1. trigonal AlBP2 (P3m1, no. 156), biaxially strained by -1% in the (11-20) plane: GGA-PBEsol atomic volume 15.5 A^3/atom
2. WP (P-6m2): DFT-LDA bulk resistivity × MFP, basal plane 11.84 10⁻¹⁶ Ω m², (ρλ)_c 8.000 10⁻¹⁶ Ω m²
3. tetragonal Cd2HgSeTe2 (I-4m2, no. 119): GGA-PBE E_form -0.42 eV per atom
4. D022 TaAl3 (I4/mmm): DFT-LDA atomic volume 15.2 A^3/atom; vs observed: volume 15.75 Å³/atom (293 K, diffraction)